First-principles data

crystal & symmetry & system & method & remark & result & lab value \\
\hline
TiMo2SnSe8 & C2/m & - & SevenNet-0 (machine-learned potential) & - & volume per atom 23 A^3/atom & - \\
rhombohedral Y$_{3}$LuO$_{6}$ & #146 & +3.6% (0001) biaxial strain & HSE06@PBE & - & computed E$_{g}$ 5.5 eV & - \\
cubic LiIrSc$_{2}$ & #225 & - & SevenNet-0 (machine-learned potential) & - & volume per atom 18 A^3/atom & - \\
trigonal Nb$_{2}$WMoS$_{8}$ & #156 & - & GFN1-xTB (tight binding) & doubtful: it relaxed to a cell whose proportions differ from the given one's by over 8% & volume per atom 17 A^3/atom & - \\
W2Mo2STe7 & Pm & +1% uniaxial strain along [100] & rev-vdW-DF2 & - & longest S–neighbour distance in the first coordination sphere 2.457 Å; average lateral strain -0.204 % & - \\
monoclinic TaNbO$_{4}$ & #14 & - & MACE-MPA-0 (machine-learned potential) & - & volume per atom 12 A^3/atom & - \\
cubic Ag$_{3}$Pt & #221 & +1.5% (001) biaxial strain & PW91 & - & average electron speed at the Fermi level 8.710 10⁵ m/s; strain energy E$_{s}$ 1.454 meV/atom; average in-plane stress (tensile positive) 1.101 GPa & - \\
rock-salt CaS & Fm-3m & - & B3LYP & - & computed E$_{g}$ 3.9 eV & band gap = 4.41 eV \\
rhombohedral Co$_{2}$Ni$_{2}$Cu & #166 & - & PBEsol & - & lattice parameter a 2.453 Å; c lattice constant 30.43 Å; ρ$_{calc}$ 9.388 g cm⁻³; avg. NN distance r$_{NN}$ 2.433 Å & - \\
monoclinic SnZnGe$_{2}$N$_{4}$ & #8 & - & PBE & doubtful: the gap is so narrow that the bands may be inverted & hole eff. mass (directional harmonic avg.) 0.766 m_e & - \\
hexagonal GdAgGe & #189 & -0.8% (0001) biaxial strain & LDA & - & magnetic moment 2.3 μ_B/atom & - \\
hexagonal SnGe & #186 & - & r²SCAN & - & DOS near E$_{F}$ (about ±0.2 eV) 0.018 states/eV per atom; total energy with respect to the P3m1 structure -49.49 meV/atom & - \\
alpha-gallium phosphate & - & - & BLYP & - & computed E$_{g}$ 4.4 eV & band gap = 7.1 eV \\
GaTe & - & sheet, +0.75% biaxial strain in its plane & PBE & - & hole eff. mass (directional harmonic avg.) 1.647 m_e; strain energy E$_{s}$ 0.674 meV/atom; average in-plane stress (tensile positive) 0.502 N/m & - \\
tetragonal TiSi$_{4}$C$_{5}$ & #119 & - & PBE0 & - & computed E$_{g}$ 2.5 eV & - \\
orthorhombic BaPbSn$_{2}$O$_{6}$ & #38 & -4.5% (100) biaxial strain, out-of-plane dimension fixed & HSE06@PBE & - & computed E$_{g}$^dir 4.689 eV & - \\
cristobalite-type boron arsenate & #82 & - & LDA & - & elastic constant C$_{33}$ 115.7 GPa; elastic constant C$_{44}$ 53.82 GPa; Poisson's ratio (Voigt–Reuss–Hill average) 0.202; longitudinal sound velocity v$_{l}$ (polycrystalline) 5.480 km s⁻¹; polycrystalline shear wave velocity 3.349 km s⁻¹; Θ$_{D}$ (elastic) 495.4 K & - \\
tetragonal Al$_{2}$AsSb & #115 & -2% (001) biaxial strain & r²SCAN & - & volume per atom 26 A^3/atom & - \\
TiSn2S5Se & P3m1 & +0.75% uniaxial strain along [0001] & PBE+D3(BJ) & - & average lateral strain -0.060 % & - \\
orthorhombic CsTlIF$_{2}$ & #44 & - & PBE & - & computed E$_{g}$ 2.0 eV & - \\
monoclinic RhCoAu$_{2}$ & #12 & - & PBE & - & DOS near E$_{F}$ (about ±0.2 eV) 1.239 states/eV per atom; average electron speed at the Fermi level 2.803 10⁵ m/s; spin polarization around the Fermi energy -62.04 %; largest single-site spin moment (m$_{max}$) 1.888 Bohr magnetons & - \\
hexagonal Mg$_{2}$CrGaO$_{5}$ & #194 & - & PBE+U & - & largest single-site spin moment (m$_{max}$) 3.040 Bohr magnetons & - \\
TaVO5 & Pmn21 & +1.5% biaxial strain in the (100) plane & PBE & - & volume per atom 14 A^3/atom & unstrained TaVO5 (Pnma): volume = 16.19 Å³/atom (diffraction) \\
ReSTe & - & 2D sheet & LDA & - & DOS near E$_{F}$ (about ±0.2 eV) 0.741 states/eV per atom & - \\